Calculated properties

Formula & Symmetry & Theory & Remark & Result & measured \\
\hline
half-Heusler TiCoSb & F-43m & revPBE+D3 & - & volume 16.1 Å³/atom & - \\
EuGa₂Se₄ & Fddd & PBE+D3 & - & calculated least direct gap 0.09 eV & - \\
zincblende gallium nitride & F4̄3m & AM05 & - & calculated least direct gap 1.78 eV & band gap 3.3 eV (zincblende, extrapolated to 0 K) \\
3C-gallium phosphide & - & optB86b-vdW & - & lattice constant a 5.478 Å & a = 5.451 Å (zincblende, 300 K) \\
La₅Si₃ & I4/mcm & BLYP & - & net moment 0.00 μB/atom & - \\
TlAgTe₂ & I4̄m2 & vdW-DF3-opt2 & - & volume 29.1 Å³/atom & volume 29.23 Å³/atom (diffraction) \\
Heusler Ru₂MnGa & Fm3̄m & r²SCAN+D4 & - & energy of formation -0.35 eV/atom & - \\
defect chalcopyrite CdGa2S4 & I-4 & vdW-DF-cx & - & energy of formation -0.71 eV/atom & - \\
K2Mo3O10 & C2/c & HSEsol & - & volume 16.2 Å³/atom & volume 16.02 Å³/atom (diffraction) \\
NbFeSb & F-43m & r²SCAN+rVV10 & - & isotropic shear modulus 91.2 GPa; isotropic Young's modulus 235 GPa; isotropic Poisson's ratio 0.287; elastic constant C11 351 GPa; elastic constant C12 100 GPa; elastic constant C13 100 GPa & - \\
zircon-type yttrium chromate(V) & - & BLYP & - & bulk modulus 118 GPa & bulk modulus 136 GPa (zircon, powder, 300 K, high-pressure XRD) \\
CsGeB₃O₇ & Pna2₁ & DFT (PBE) & - & energy of formation -2.23 eV/atom & - \\
Tm₂CdS₄ & Fd3̄m & rev-vdW-DF2 & - & lattice constant a 11.100 Å & a = 11.1 Å (spinel) \\
iseite (Mn₂Mo₃O₈) & - & revPBE+D3 & D3 may have made this false & spin moment of Mn 3.89 μB; spin moment of Mo 0.01 μB & ordered moment 4.3 μB (for Mn, 4.2 K, neutron powder diffraction) \\
FeB-type manganese monoboride & - & BLYP & - & lattice constant a 5.549 Å; lattice constant b 2.999 Å; lattice constant c 4.157 Å & a = 5.563, b = 2.977, c = 4.147 Å (300 K, diffraction, on the paper's own axes) \\
BiCu₃S₃ & P2₁2₁2₁ & r²SCAN+rVV10 & the highest polar mode's & TO phonon at Γ 355 cm⁻¹ & - \\